Simulation summary

According to PBEsol, RhSbSc (space group Pnma) has a D_calc of 7.97 g/cm³, a formation energy ΔEcp relative to the most competing phases of 22 meV/atom and a DOS at EF of 0.48 per eV per atom.
At the r²SCAN level, the (116) surface of ZrNi2Al5 (space group I4/mmm) (no spin) shows a work function of 4.2 eV.
According to r²SCAN, Mg2Ni3P(01-12) surface (space group R-3m) (non-spin-polarized) has a work function of 3.9 eV.
At the derived from HSE06, and from the study of doping limits (r²SCAN, against HSE06's band edges) level, YTiSbO6 (space group P312) shows a separation of the n-type and p-type Fermi-level pinning energies of 0.57 eV.
According to r²SCAN, Tb2Fe3Al (space group R-3m) has a D_calc of 8.16 g/cm³, a formation energy ΔEcp relative to the most competing phases of 42 meV/atom and a DOS at EF of 0.69 per eV per atom.
At the r²SCAN level, NiRh2Sr2 (space group Cmce) shows a plasma frequency ωp along a of 4.60 eV, a plasma frequency ωp along b of 0.36 eV and a c-axis plasma frequency of 3.01 eV.
According to r²SCAN+rVV10, Rh3Sc (space group Pm-3m) has a net spin moment of 0.0 μ_B/atom.
At the r²SCAN level, Ag2Ga2S3Te (space group C2) shows an ionisation energy of a hydrogen-like donor of 21.9 meV, an effective donor Bohr radius aD of 32.6 Å and a static dielectric constant for point-charge screening of 10.1.
According to r²SCAN+rVV10, NaNbO2 (space group P63/mmc) (non-spin-polarized) has a volume per atom of 11 Å³ per atom. As measured, NaNbO2 (P63/mmc) has a volume of 11.01 Å³/atom (diffraction).
At the r²SCAN level, LiNb4S8 (space group R3m) (remark: the magnetic order is undecided) shows a net spin moment of 0.1 μ_B/atom.
At the r²SCAN+rVV10 level, Gd3OSn(100) surface (space group Pm-3m) shows a surface formation energy of 1.1 J m-2.
According to r²SCAN+rVV10, CuGa5Te8 (space group C2) has a flatness of the Wulff construction of 1.055 and a weighted surface energy of the Wulff shape of 0.51 J m-2.
According to PBE0, F48K8Li8Pb7Ta (space group C2) has a calculated VBM–CBM gap of 2.2 eV.
At the r²SCAN+rVV10 level, Janus SSeSn (space group P3m1) shows a modulus of rigidity (G) of 21 GPa and a modulus of elasticity of 53 GPa.
At the r²SCAN level, CuGeHf(210) surface (space group Pnma) (remark: on (210), C next to Hf, H to Cu and Hf) shows a final-state energy for CH4 dissociation onto adjacent sites (r2SCAN) of -0.35 eV.
According to r²SCAN, BiSc3Te2 (space group Immm) has a heat of formation of -1.1 eV per atom.
At the B3LYP level, Ag8GaLa7O16 (space group R-3m) (non-spin-polarized) shows a heat of formation of -2.3 eV per atom.
According to r²SCAN, Ga4MnO8 (space group C2/m) has a modulus of rigidity (G) of 80 GPa and a modulus of elasticity of 207 GPa.
At the r²SCAN+rVV10 level, Br2Ho2N (space group R-3m) shows an exfoliation energy of 17.12 meV/Å².
At the PBEsol level, Te26VZr27 (space group P-6m2) (remark: the magnetic order is undecided) shows a net spin moment of 0.1 μ_B/atom.
According to r²SCAN, CaLa17O36Sc6 (space group P1) has a D_calc of 5.47 g/cm³, a formation energy ΔEcp relative to the most competing phases of 65 meV/atom, a cohesive energy Ec of 6.91 eV per atom and a DOS at EF of 0.35 per eV per atom.
At the r²SCAN level, CrV8(100) surface (space group I4/mmm) shows a work function of 3.9 eV.
According to r²SCAN, TiW3 (space group Immm) has a Wulff shape elongation of 1.01, a flatness of the Wulff construction of 1.02, a weighted surface energy of the Wulff shape of 3.202 J m-2, a ΔEf (5 nm particle) of 0.342 eV per atom and a sphericity of the equilibrium crystal shape of 0.95.
At the HSE06 level, BiSc12Al11N24 (space group Pm) shows a net spin moment of 0.0 μ_B/atom.